DFT results

| compound | space group | case | method | remark | K0 [GPa] | experiment |
|---|---|---|---|---|---|---|
| CoPtNi2 | R-3m, no. 166 | - | PET-OMat-S (machine-learned potential) | - | 211 | - |
| Bi4Sb | I4/mmm | - | PET-OMAD-S (machine-learned potential) | - | 59 | - |
| Hg4SSe2Te | P3m1, no. 156 | - | Stillinger-Weber (force field) | - | 51 | - |
| ferroelectric LiNbO3 | - | - | PET-OMat-S (machine-learned potential) | - | 105 | bulk modulus 112 GPa |
| CsCl-type TaMo | - | - | MACE-MPA-0 (machine-learned potential) | - | 271 | - |
| TiMoRu3Ni3 | P4mm, no. 99 | - | MACE-MPA-0 (machine-learned potential) | - | 217 | - |
| NaLiTaNbO6 | R3 | - | SevenNet-l3i5+D3(BJ) (machine-learned potential) | - | 108 | - |
| SrHfC4 | C2/m | - | DFT-PBE | - | 103 | - |
| GaAlPSb | Pmm2 | - | DFT (LDA) | - | 70 | - |
| NaSb | P4/mmm, no. 123 | same cell size and shape as NaPb | DFT-PBE | - | 20 | - |
| fcc Cu | - | - | WC | doubtful | 175 | bulk modulus 137.3 GPa (fcc, 300 K, resonant ultrasound spectroscopy) |
| TiTaC | P3m1, no. 156 | - | PET-OMat-S (machine-learned potential) | - | 182 | - |